DFT results

compound, space group, system, theory, remark, result, observed
CaLa2Zn, "P4/mmm, tetragonal", -, PBEsol, -, density of states within about 0.2 eV of the Fermi level 1.132 states/eV per atom; mean Fermi velocity 2.453 10⁵ m/s; shear modulus (Hill average) 16.33 GPa; Young's modulus (Hill average) 40.88 GPa; elastic constant C11 52.22 GPa; elastic constant C12 27.45 GPa, -
Zr2SnN, "R3m, rhombohedral", -, HSE12s, -, density of states within about 0.2 eV of the Fermi level 0.320 states/eV per atom; mean Fermi velocity 7.420 10⁵ m/s, -
WRu3Si2, P4/mmm, -, HSEsol, -, density of states within about 0.2 eV of the Fermi level 0.251 states/eV per atom, -
Sr2Mg2SiGe, "P4mm, tetragonal", -2.25% uniaxial strain parallel to [110], SCAN, -, "density of states within about 0.2 eV of the Fermi level 0.052 states/eV per atom; energy relative to the unstrained cell 3.703 meV/atom; uniaxial stress, positive in tension -2.064 GPa", -
NbAuAl2, P4/mmm, -1% biaxial strain in the (100) plane, HSE06, -, "density of states within about 0.2 eV of the Fermi level 0.226 states/eV per atom; mean Fermi velocity 6.602 10⁵ m/s; energy relative to the unstrained cell 2.568 meV/atom; mean in-plane stress, positive in tension -2.647 GPa", -
B2 iron monoaluminide, -, -, r²SCAN+SOC, -, "density of states within about 0.2 eV of the Fermi level 1.066 states/eV per atom; largest spin moment on one atom 0.896 μB; largest orbital moment on one atom, in size 0.046 μB", ordered moment = 0 μB (for Fe)
3C-silver, -, +0.8% uniaxial strain parallel to [111], v2-sregTM, -, "density of states within about 0.2 eV of the Fermi level 0.270 states/eV per atom; mean Fermi velocity 14.00 10⁵ m/s; Drude plasma energy (mean over directions) 9.045 eV; Drude plasma energy (in the basal plane) 9.059 eV; Drude plasma energy (along c) 9.019 eV; resistivity times mean free path, ρλ (mean over directions) 8.584 10⁻¹⁶ Ω m²", "unstrained Ag (Fm-3m): plasma energy = 9.1 eV (Drude, interband term separate), plasma energy = 9 eV (approximate, Drude plasma energy), plasma energy = 9.17 eV (Drude fit to measured dielectric function)"
Ni3S, Cmcm, -, HSE06, -, density of states within about 0.2 eV of the Fermi level 0.304 states/eV per atom, -
NbRu5, "P-62m, hexagonal", -, optB88-vdW, -, density of states within about 0.2 eV of the Fermi level 1.039 states/eV per atom, -
CaYRh2, "Fm-3m, cubic", -, r2SCAN, -, "density of states within about 0.2 eV of the Fermi level 0.343 states/eV per atom; mean Fermi velocity 8.312 10⁵ m/s; Drude plasma energy (mean over directions) 5.795 eV; resistivity times mean free path, ρλ (mean over directions) 12.82 10⁻¹⁶ Ω m²", -
ScAu5Si, "P4/mmm, tetragonal", -, rev-vdW-DF2, -, density of states within about 0.2 eV of the Fermi level 0.480 states/eV per atom, -
LaScNi2Ga2, "P-3m1, trigonal", using the LaScNi2Sn2 cell parameters, HSE06, "doubtful: a control may not isolate what it is meant to, or may not be quite as described", density of states within about 0.2 eV of the Fermi level 0.443 states/eV per atom, -